Simulation summary

1. In₅AlP₄Sb₂ (space group #8), +0.5% axial strain in the [010] direction: optPBE-vdW average volume per atom 29.0 Å3/atom
2. LaGaO3 (space group Pm-3m): rev-vdW-DF2 average volume per atom 11.8 Å3/atom [experiment: LaGaO3 (Pnma): volume 11.74 Å³/atom (diffraction)]
3. PuPb (space group #65): PBEsol average volume per atom 26.4 Å3/atom
4. SrAuTeF (space group #129): PET-MAD-S 1.6+D3(BJ) (machine-learned potential) average volume per atom 22.0 Å3/atom
5. Cs3RhF6 (space group R-3): GAM average volume per atom 22.4 Å3/atom
6. In₂Ti₂Al₃Sb₇ (space group #160): PBEsol average volume per atom 29.0 Å3/atom
7. Mg₂GeO₄ (space group #122): SevenNet-l3i5 (machine-learned potential) average volume per atom 12.5 Å3/atom [experiment: Mg2GeO4 (Fd-3m): volume 10.01 Å³/atom (diffraction)]
8. Sc₃Hf₂N₄ (space group #166), +0.5% axial strain in the [0001] direction: PBEsol average volume per atom 12.7 Å3/atom
9. Hf₂Mn₃Ga (space group #166), P = 5 GPa: PET-OMAD-S (machine-learned potential) average volume per atom 13.7 Å3/atom
10. Ag₄CoAl₅ (space group #123): PBEsol average volume per atom 15.1 Å3/atom
11. Cu2ZnGeSTe3 (space group Amm2): PBEsol average volume per atom 24.4 Å3/atom
12. Hf2Ti2In (space group Pmmm), -1% biaxial strain in the (001) plane: PET-OMAD-S (machine-learned potential) average volume per atom 19.3 Å3/atom
13. C₁₀H₆I₆N₂O₂ (space group #2): rVV10 average volume per atom 17.9 Å3/atom
14. palmierite-type Ba₃Nb₂O₈ (space group #166), +0.5% biaxial strain parallel to (0001): PBEsol average volume per atom 17.1 Å3/atom [experiment: unstrained Ba3Nb2O8 (R-3m): volume 17.29 Å³/atom (diffraction)]
15. Sc₃Ti₅N₈ (space group #166), +1% axial strain in the [11̄00] direction: PBEsol average volume per atom 10.0 Å3/atom
16. ZrPdAuIn (space group F-43m), -2% biaxial strain in the (111) plane: MACE-MPA-0 (machine-learned potential) average volume per atom 18.6 Å3/atom
17. MnFe₄Co₂Pd (space group #139): r2SCAN average volume per atom 12.3 Å3/atom
18. Li2CdTe2 (space group P21/m), at 1 GPa: PBEsol average volume per atom 24.9 Å3/atom
19. NiCo₂Ir₂ZnGa₂ (space group #99): MACE-MPA-0 (machine-learned potential) average volume per atom 12.8 Å3/atom
20. In₃SbAs₂ (space group #44): SevenNet-l3i5 (machine-learned potential) average volume per atom 31.8 Å3/atom
21. CaCuO2 (space group Cmmm), at 12 GPa: PBEsol average volume per atom 10.6 Å3/atom
22. D022 Pd₃In: vdW-DF average volume per atom 17.5 Å3/atom
23. Na₃Sr₃Sb₂Bi (space group #189): optB88-vdW average volume per atom 32.2 Å3/atom
24. AlMn (space group P4/mmm): PET-OMat-S (machine-learned potential) (remark: not the ground state; doubtful: it relaxed to a cell whose proportions differ from the given one's by over 8%) average volume per atom 13.3 Å3/atom